Computed values

2H-WTe2 in P63/mmc
functional: GW (G0W0@PBE)
computed band gap: 1.10 eV
experiment: WTe2 (6-layer polytype, Pmn21): band gap 0.03 eV (film, doped, 2 layers, 10 K, ARPES)

Ba2Ti2Co2As4O in I4/mmm
functional: PBE
computed band gap: 0.00 eV

ZrTa5C6 in P-3m1, ε = +2% along [11-20], all other strain components zero
functional: PBEsol
computed band gap: 0.00 eV

baddeleyite (ZrO2)
functional: PBEsol
computed band gap: 3.59 eV
experiment: band gap 5.5 eV

MgSn2ZnO4 in P4mm, with the lattice vectors of CdSn2ZnO4
functional: PBE+D3(BJ)
computed band gap: 1.45 eV

SnSi2C3 in P3m1, -2% (0001) biaxial strain
functional: RPBE+D3
computed band gap: 0.21 eV

GeSiC2 in P-6m2
functional: revPBE+D3(BJ)
computed band gap: 0.00 eV

PtCoNi2Si4 in Pm
functional: LDA
computed band gap: 0.00 eV

H2InFeSe4 in Pm
functional: LDA
computed band gap: 0.00 eV

CdSiSeTe2, 2D form, uniaxial strain of +1% in the sheet plane, transverse to the shortest primitive vector
functional: PBE
computed band gap: 0.00 eV

GaAl5P3As3 in P3m1, +2% biaxial (0001) strain at constant perpendicular cell length
functional: PBE0@PBE
computed band gap: 2.72 eV

ScInAl2N4 in P-42m
functional: PBEsol
computed band gap: 2.31 eV